Simulation summary

Q: What does HISS give for a (100) film of CaPd4In2 (about 8 Å thick (on the ordered crystal's own axes), with Tl for the outermost In) (remark: doubtful)?
A: The average DOS within approximately ±0.2 eV of the Fermi level is 0.324 states/eV per atom.

Q: What does HSE06 hybrid DFT give for HfZrAg2 (P4mm)?
A: The formation energy from the elements is -0.1 eV per atom.

Task: estimate the DFT (PBEsol) result for MoTi5 (Cmmm).
Answer: average DOS within approximately ±0.4 eV of the Fermi level 1.438 states/eV per atom

Q: What does HSE06 hybrid DFT give for a Ga_Si center in AlPdCaSi2 (I-4m2) (1 out of 18)?
A: The average DOS within approximately ±0.4 eV of the Fermi level is 0.173 states/eV per atom.

Task: estimate the HSE06 hybrid DFT result for an In_Ga center (site 3 of 3) in AlGa5N5As (P3) (x_In = 6.67%).
Answer: calculated maximum gap around the Fermi energy 2.308 eV and calculated gap between the highest occupied and lowest unoccupied levels 2.308 eV

Task: estimate the HSE12s result for ZrYGe (I4/mmm).
Answer: average DOS within approximately ±0.2 eV of the Fermi level 0.963 states/eV per atom

Task: estimate the BLYP result for the (110) surface of Si2C (I41/amd) (4.6 Å film).
Answer: ionization potential 4.9 eV

Task: estimate the DFT (PBEsol) result for a Va_Ti⁰ center in AlTi2C (R-3m) (pure-element reservoirs, 28-atom supercell).
Answer: energy of formation 5.2 eV

Q: What does r2SCAN meta-GGA give for a (100)-oriented surface of Zn3Cu2 (Fdd2) (thickness t = 8.7 Å)?
A: The electron work function is 4.6 eV.

Q: What does HSE03 give for an ultrathin sheet of Sn4SSe7 (Cm) (1-layer-thick film) (remark: doubtful)?
A: The ionization potential is 6.4 eV.

Task: estimate the HSE06 hybrid DFT result for AgHf (P4/nmm).
Answer: average DOS within approximately ±0.2 eV of the Fermi level 0.448 states/eV per atom and mean Fermi speed 5.303 10⁵ m/s

Q: What does TASK give for the (010) surface of MgCdS2 (Cm) (8.1 Å film)?
A: The ionization potential is 6.6 eV.

Task: estimate the DFT (PBEsol) result for a (010)-oriented surface of double perovskite ReLa2LiO6 (thickness t = 11.3 Å) (remark: doubtful).
Answer: electron work function 3.9 eV

Task: estimate the SevenNet-0 (machine-learned potential) result for Co8Mn3AlGa4 (Pm-3m).
Answer: transverse acoustic velocity vT in polycrystalline form 2.702 km s⁻¹ and ΘD (elastic) 397.6 K

Q: What does DFT (PBEsol) give for RbAuBr4 (P21/c)?
A: The V/N is 33 A^3/atom.
When RbAuBr4 (P21/c) is measured, the volume is 33.87 Å³/atom (diffraction).

Task: estimate the SevenNet-l3i5 (machine-learned potential) result for a Hf_V center (next to 2 Ti, 3 V and 9 W) in W5V5Ti2 (P3m1) (1 out of 15).
Answer: substitution energy 0.2 eV